MACE-MPA-0 (machine-learned potential) run on Rh2O3(III)-type indium(III) oxide finished: volume = 13.0 Å³ per atom [observed: In2O3 (R-3c): volume 12.61 Å³/atom (diffraction)]
PBE run on B2 NbRu finished: density of states within about 0.2 eV of the Fermi energy = 1.629 states/eV per atom, average Fermi velocity = 3.149 10⁵ m/s
MEAM (force field) run on Fe5CoNi4 (P2/m) finished: volume = 11.5 Å³ per atom
PBEsol run on manganese(II) sulfide (Cmc2₁, #36), uniaxially strained by -0.5% along [001] finished: longest center-to-vertex distance in the Mn coordination polyhedron = 2.330 angstrom, mean transverse strain ε_trans = 0.202 %
PBE+D3(BJ) run on Al₂SSe (P-6m2, #187), +3% biaxial strain parallel to (0001) finished: out-of-plane strain normal to (0001) = -1.666 %
PBEsol run on caesium niobate (Pm-3m, #221) (remark: doubtful: it includes the strain energy of another functional's geometry) finished: ΔE (vs. Amm2 phase) = 88.20 meV atom⁻¹
PBE run on S₄SnTi (P3m1, #156) finished: effective mass of electrons = 0.87 m0
MACE-MPA-0 (machine-learned potential) run on Ga2Al3P3As2 (R3m), +2.25% uniaxial strain along [0001] finished: elastic strain energy = 4.545 meV atom⁻¹, axial stress under uniaxial loading (tensile positive) = 2.971 GPa
PBEsol run on Si₂V₂Zr (I4/mmm, #139) finished: density of states within about 0.2 eV of the Fermi energy = 0.544 states/eV per atom, polarization-averaged intraband plasma energy = 3.866 eV, basal-plane Drude plasma energy ħω_p = 3.854 eV, intraband plasma energy for polarisation parallel to the c axis = 3.889 eV, direction-averaged ρλ = 13.46 10⁻¹⁶ Ω m², bulk resistivity × MFP, basal plane = 13.28 10⁻¹⁶ Ω m²
LDA run on C₃Ge₂Si₃Sn₂ (R3m, #160) finished: volume = 15.9 Å³ per atom
PBEsol run on AgH₂NaO₂ (Pma2, #28) finished: compression modulus = 35 GPa
MACE-MPA-0 (machine-learned potential) run on CdPbSSe (R3m, #160) finished: compression modulus = 49 GPa
CHGNet 0.3.0 (machine-learned potential) run on MgCdSn4O6 (P3m1) (remark: without LO-TO splitting) finished: highest Γ-point phonon frequency = 476 cm-1
HSE06 run on bismuth(III) selenide, sheet finished: conduction band minimum below the vacuum level = 4.88 eV
Stillinger-Weber (force field) run on SeTeW, sheet, in-plane εxx = εyy = -1% finished: lowest zone-center optical phonon frequency (negative if imaginary) = 131.1 cm-1
PBEsol run on HZO (Pc, #7) finished: distance from hafnium to the closest atom in its first coordination shell = 2.039 angstrom, longest center-to-vertex distance in the Hf coordination polyhedron = 2.223 angstrom
PBE run on CdS₄Zn₃ (P3m1, #156) finished: a-axis lattice constant = 3.927 angstrom, c-axis lattice parameter = 12.95 angstrom, mass density = 4.193 g/cc, average nearest-neighbor distance = 2.379 angstrom
PET-OMat-S (machine-learned potential) run on Cr3Si-type Nb₃Sb, -1% biaxial strain parallel to (111) finished: elastic strain energy = 2.583 meV atom⁻¹, average in-plane normal stress (+ tensile, − compressive) = -2.216 GPa
SevenNet-l3i5 (machine-learned potential) run on AlGa₄N₆Y (Cm, #8) (remark: without LO-TO splitting) finished: highest Γ-point phonon frequency = 666 cm-1
GW (G0W0 from PBE) run on h-BN-type magnesia, P = 12 GPa finished: computed lowest direct bandgap = 6.294 eV [observed: MgO (Fm-3m) at ambient pressure: band gap 7.8 eV (direct)]
r2SCAN+rVV10 run on Al₂LaLuO₆ (I-42m, #121) finished: computed Eg = 4.32 eV
PBE run on Se₄SnZr (Imma, #74), -1% biaxial strain parallel to (100) finished: longest center-to-vertex distance in the Se coordination polyhedron = 2.816 angstrom, out-of-plane strain normal to (100) = 0.645 %
PBE run on Li2PtC2 (P-3m1) finished: volume = 13.6 Å³ per atom
PBEsol run on SrAl2TiO6 (I-42m) finished: directionally averaged hole effective mass (harmonic mean) = 1.012 m0